Computed values

Calculations on Sr2ZrTiO6 in I4/m with GGA-PBEsol yield an atomic volume of 13 Å^3/atom. When ZnS (4-layer polytype, P63mc) is measured, the volume is 19.81 Å³/atom (diffraction). With SevenNet-l3i5 (machine-learned potential), we obtain for 9R-ZnS an atomic volume of 20 Å^3/atom. Calculations on NaBi3 in Pm-3m with MACE-MPA-0 (machine-learned potential) yield an atomic volume of 31 Å^3/atom. With GFN1-xTB (tight binding), we obtain for Ge3Si in Cm an atomic volume of 24 Å^3/atom. As measured, SiP2 (Pa-3) has a volume of 15.28 Å³/atom (diffraction). With GGA-PBEsol, we obtain for pyrite-type SiP2 in Pa-3 an atomic volume of 15 Å^3/atom. Measurements on WPO5 (Pna21) find a volume of 13.67 Å³/atom (diffraction). Calculations on WPO5 in P4/nmm with GGA-PBEsol yield an atomic volume of 11 Å^3/atom. Calculations on Cs2TlInI4 in P2/m with GGA-PBE yield an atomic volume of 52 Å^3/atom. With r2SCAN+D3(BJ), we obtain for 3R-MoSSe an atomic volume of 19 Å^3/atom. Calculations on In2SeS in R3m with r2SCAN+D4 yield an atomic volume of 28 Å^3/atom. Calculations on SnSiO4 in F222 with rigid-ion Morse (force field) yield an atomic volume of 18 Å^3/atom. With EAM (force field), we obtain for Co6Fe4NiPt in Fmm2 an atomic volume of 11 Å^3/atom. With SevenNet-0 (machine-learned potential), we obtain for V4Fe4BiSb3 in P-43m an atomic volume of 17 Å^3/atom. In the lab, SiC (P63mc) shows a volume of 10.34 Å³/atom (diffraction). Calculations on 2H-SiC in P63mc with GFN1-xTB (tight binding) yield an atomic volume of 11 Å^3/atom. When SnSe2 (P-3m1) is measured, the volume is 25.73 Å³/atom (diffraction). With optB88-vdW, we obtain for 1T-SnSe2 in P-3m1 an atomic volume of 27 Å^3/atom. In experiments on SrBi2O6 (P-31m), the volume is 15.77 Å³/atom (diffraction). With PET-OMat-S (machine-learned potential), we obtain for SrBi2O6 in P-31m an atomic volume of 17 Å^3/atom. Calculations on YLuHf4Zr2 in Pmm2 with MACE-MPA-0 (machine-learned potential) yield an atomic volume of 24 Å^3/atom.